Calculated properties

## NaV4O8 [C2/m]
PBE+U results
highest spin magnetic moment among all atomic sites: 1.850 Bohr magnetons

## tetragonal VTaS5 [#107]
GGA-PBE results
ΔHf: -0.44 eV/atom

## CoNiCu2 [P4mm]
vdW-DF-C09 results
magnetic moment: 0.50 Bohr magnetons per atom

## orthorhombic Si2P2O [#36]
GGA-PBE results
largest O–ligand distance in the first coordination shell: 1.684 Å

## monoclinic Nb4Li2O11 [#12], under an applied pressure of 12 GPa
r²SCAN+D3(BJ) results
calculated minimum vertical band gap: 2.993 eV

## monoclinic ScLuO3 [#12]
WC results
remark: doubtful
hole effective mass (harmonic mean over directions): 1.323 m0

## stishovite (SiO2)
GGA-PBE results
calculated E_gap: 5.42 eV
experimental value: optical gap = 8.75 eV (single crystal, 290 K, optical absorption threshold)

## stannite SnMnCu2S4
GGA-PBE results
electronic density of states near the Fermi level (within about 0.2 eV): 0.136 states/eV per atom
DOS spin polarization near EF: 19.11 %
highest spin magnetic moment among all atomic sites: 4.368 Bohr magnetons
experimental value: ordered moment = 4.28 μB (single crystal, for Mn, 2 K, single-crystal neutron diffraction)

## trigonal MoNbN2 [#164]
r²SCAN results
electronic density of states near the Fermi level (within about 0.2 eV): 0.380 states/eV per atom
average vF: 6.267 10⁵ m/s

## CaF2-type NiSi2, -2.4% uniaxial deformation along [001]
LAK results
calculated E_gap: 0.00 eV

## hexagonal V4CP2 [#189], -4.5% strain along [11-20], no Poisson relaxation
PET-OMAD-S (machine-learned potential) results
elastic strain energy: 28.43 meV/atom
longitudinal stress in uniaxial tension (+) or compression (−): -18.68 GPa

## orthorhombic ZnMgO2 [#42]
GGA-PBEsol results
ΔHf: -2.09 eV/atom